Calculated properties

## Ti$_{2}$GeSi$_{3}$(100) surface in No. 5, 4.2 Å film
DFT-PBE results
average DOS within approximately ±0.2 eV of the Fermi level: 0.618 states/eV per atom

## Sr2SnS4 in Ama2, Pb substituting for Sn, 1 in 4
SevenNet-l3i5 (machine-learned potential) results
substitution energy: 1.3 eV

## SnSi7 in P-43m, Ga substituting for Si (next to 4 Si), 1 in 28
revTPSS results
remark: doubtful: it includes the strain energy of another functional's geometry
substitution energy: 0.4 eV

## CuPt-ordered Ga$_{2}$PAs(11$\bar{2}$0) surface, 8.0 Å film
PBEsol+D3 results
CBM depth below vacuum: 4.2 eV

## BST50 (BaSrTi$_{2}$O$_{6}$) in No. 38, neutral oxygen vacancy (site 2 of 4), 30-atom cell
optB88-vdW results
remark: doubtful: the moment doesn't fit the electron count, so bands are partly filled on this k-mesh
net spin magnetic moment per cell: 1.681 Bohr magnetons
largest atomic spin magnetic moment: 0.351 Bohr magnetons

## Ti$_{2}$TaVSi$_{4}$ in No. 25
r2SCAN+SOC results
average DOS within approximately ±0.4 eV of the Fermi level: 0.520 states/eV per atom

## Mg$_{3}$Zn$_{5}$O$_{8}$ in No. 44, substitutional lanthanum impurity at the magnesium site (site 2 of 3), 1 in 6
PBE+D3(BJ) results
substitution energy: -0.1 eV

## orthorhombic PtSi in Pnma, (001) surface, 12.0 Å film
DFT-PBEsol results
work function Φ: 4.8 eV
measured: PtSi (Pnma): work function = 5.4 eV (approximate mid-value of reported values)

## Ag$_{2}$InGaTe$_{4}$ in No. 82
DFT-r2SCAN results
theoretical largest energy gap near the Fermi level: 0.663 eV
theoretical occupied-unoccupied gap: 0.663 eV
measured: AgGa0.5In0.5Te2 (alloy, I-42d): band gap = 1.14 eV (film, optical absorption)

## Ti$_{6}$BSi$_{2}$ in No. 189
DFT (LDA) results
average DOS within approximately ±0.4 eV of the Fermi level: 0.711 states/eV per atom

## Fe$_{2}$CoPd(110) surface in No. 123, 7.8 Å film
DFT-PBE results
remark: doubtful
degree of spin polarisation around E$_{F}$: -56.26 %

## InGaSe$_{2}$(110) surface in No. 123, 5.7 Å film
DFT-PBE results
average DOS within approximately ±0.2 eV of the Fermi level: 0.336 states/eV per atom